r²SCAN+rVV10 predicts that Sc₂SbTe₃ (space group P3̄m1, #164) has a formation energy of -1.15 eV atom⁻¹. DFT-PBEsol gives La₂Ru₃Ge (space group R3̄m, #166) a theoretical density of 9.89 g/cm³, an energy above the lowest-energy combination of other phases of 48 meV/atom and a density of states at the Fermi level of 0.95 per eV per atom. r²SCAN+U gives Tl₂NiGeO₄ (space group P1̄, #2) a formation energy of -1.35 eV atom⁻¹. r²SCAN+rVV10 predicts that Rh₂Pd₃Bi₄ (space group Cmcm, #63) has a formation energy of -0.24 eV atom⁻¹. DFT-r2SCAN gives Ti₃Nb₅S₁₂ (space group P321, #150) a theoretical density of 4.57 g/cm³, an energy above the lowest-energy combination of other phases of 16 meV/atom, an E_coh per atom of 5.56 eV atom⁻¹ and a density of states at the Fermi level of 0.32 per eV per atom. DFT-r2SCAN predicts that hexagonal MnNiGa (space group P63/mmc) has a mean atomic volume of 13.0 Å³ per atom. DFT-r2SCAN predicts that Ir₂PdGe (space group Cm, #8) has a theoretical density of 15.72 g/cm³, an energy above the lowest-energy combination of other phases of 63 meV/atom, an E_coh per atom of 5.77 eV atom⁻¹ and a density of states at the Fermi level of 0.57 per eV per atom. r²SCAN+rVV10 predicts that Au₂CSe (space group Pc, #7) has a mean atomic volume of 17.8 Å³ per atom. DFT-r2SCAN gives Li₅Rh₃O₈ (space group R3̄m, #166) a highest magnetic moment on any atom of 0.32 Bohr magnetons, a μ0M of 0.00 T, a spin polarization ratio at the Fermi energy (absolute value) of 0.00 % and a lowest energy among non-FM spin configurations, referenced to FM of -19 meV per magnetic atom. r²SCAN+U gives CuBe₄O₅ (space group P4̄m2, #115) a G-modulus of 83 GPa and a Young's modulus of 220 GPa. r²SCAN+rVV10 predicts that ScMn3P3 (space group R3m) has a theoretical density of 4.28 g/cm³, an E_coh per atom of 4.43 eV atom⁻¹ and a density of states at the Fermi level of 0.143 per eV per atom. DFT-r2SCAN gives IrTeO₆ (space group R3̄, #148) a resultant moment per magnetic site with spin orientations relaxed of 0.00 Bohr magnetons. DFT-r2SCAN gives TiNi₅Ge (space group I4mm, #107) a mean atomic volume of 11.5 Å³ per atom. r²SCAN+rVV10 predicts that Fe4CoNiPd2Al8 (space group I4/mmm) has a net magnetic moment μ of 0.16 μB per atom. DFT-r2SCAN predicts that ordered Sc₀.₂₅Ga₀.₇₅N (space group P3m1, #156) has a theoretical E_gap of 2.53 eV. DFT-HSE06 predicts that BaBiMgOsO₆ (space group R3, #146) has a theoretical E_gap of 2.10 eV. DFT-r2SCAN predicts that PrMn₂GeSi (space group I4mm, #107) has a formation energy of -0.62 eV atom⁻¹. Experimentally, V2O5 (Pmmn) has a density of 3.357 g/cm³ and a cohesive energy of 5.56 eV per atom. r²SCAN+rVV10 predicts that vanadium pentoxide (space group P321, #150) has a theoretical density of 2.49 g/cm³, an energy above the lowest-energy combination of other phases of 97 meV/atom and an E_coh per atom of 5.85 eV atom⁻¹. DFT-r2SCAN gives Co16Ni8Au3 (space group P-3m1) (remark: the magnetic order is undecided) a highest magnetic moment on any atom of 1.99 Bohr magnetons, a μ0M of 1.32 T, a spin polarization ratio at the Fermi energy (absolute value) of 70 % and a lowest energy among non-FM spin configurations, referenced to FM of 0.0 meV per magnetic atom. DFT-HSE06 gives PbFe2O4 (space group I-4) a formation energy of -1.48 eV atom⁻¹. r²SCAN+rVV10 gives CoC (space group P-3m1) a theoretical density of 6.15 g/cm³, an energy above the lowest-energy combination of other phases of 33 meV/atom, an E_coh per atom of 6.32 eV atom⁻¹ and a density of states at the Fermi level of 0.34 per eV per atom. DFT-r2SCAN predicts that KMn₂Zn₂P₃ (space group R3̄m, #166) has a theoretical density of 3.85 g/cm³ and an E_coh per atom of 3.00 eV atom⁻¹. r²SCAN+rVV10 predicts that BiIr₂O₇ (space group P4₁22, #91) has a mean atomic volume of 12.7 Å³ per atom. DFT-r2SCAN predicts that NaSrNbVO₆ (space group P2₁, #4) has a highest magnetic moment on any atom of 0.66 Bohr magnetons, a μ0M of 0.00 T and a lowest energy among non-FM spin configurations, referenced to FM of -30 meV per magnetic atom. DFT-HSE06 gives Hf₂ON₂ (space group P1, #1) a mean atomic volume of 12.7 Å³ per atom. r²SCAN+rVV10 predicts that LuVBi₂ (space group I4mm, #107) has a net magnetic moment μ of 0.01 μB per atom. DFT-r2SCAN gives CaTiVCoCu (space group Imma, #74) a formation energy of -0.16 eV atom⁻¹. DFT-r2SCAN predicts that MnOsIrSn (space group F4̄3m, #216) has a mean atomic volume of 15.3 Å³ per atom. r²SCAN+rVV10 gives La₃MoS₆ (space group P2/m, #10) a formation energy of -1.94 eV atom⁻¹. r²SCAN+rVV10 gives the (101) surface of VPo2 (space group C2/m) (remark: perhaps lowered by a distortion) a γ_surf of 0.48 J/m². DFT-r2SCAN predicts that Tl₂Ca₂O₅ (space group Cmcm, #63) has a net magnetic moment μ of 0.00 μB per atom. As measured, Fe2WO6 (Pbcn) has a volume of 10.59 Å³/atom (diffraction). r²SCAN+U gives Fe₂WO₆ (space group R3m, #160) a mean atomic volume of 13.8 Å³ per atom.